With AM05, we obtain for Ti3NbC4 (#47) (-2.4% biaxial strain in the (001) plane) a calculated energy gap of 0.0 eV. Calculations on ordered AlAs0.25Sb0.75 (#156) with rSCAN yield a calculated direct gap Eg,dir of 0.564 eV. With DFT-PBEsol, we obtain for Al3Cu3Ag2 (#12) (at 4 GPa) a V/N of 14 A^3/atom. With DFT-PBE, we obtain for NiTaSi (#216) (on the lattice of VNiSi) a density of states within about 0.2 eV of the Fermi energy of 0.646 states/eV per atom, a mean Fermi velocity ⟨vF⟩ of 4.230 10⁵ m/s and a largest local spin magnetic moment μ_spin of 0.000 μ_B. Calculations on RuPbN2 (#160) with rev-vdW-DF2 yield a V/N of 16 A^3/atom. Calculations on CrPtO2 (#12) (+3% uniaxial strain along [001]) with DFT-PBE yield a longest Cr bond length in the first coordination shell of 1.994 Å and an average strain perpendicular to the loading direction of -1.076 %. With DFT-PBE, we obtain for Cu3Ni2 (#12) (+0.75% biaxial strain in the (100) plane) (remark: doubtful) a density of states within about 0.2 eV of the Fermi energy of 0.780 states/eV per atom. With DFT-PBE, we obtain for alpha-WO3 (#129) a V/N of 14 A^3/atom. Experimentally, it has a volume of 13.83 Å³/atom (diffraction).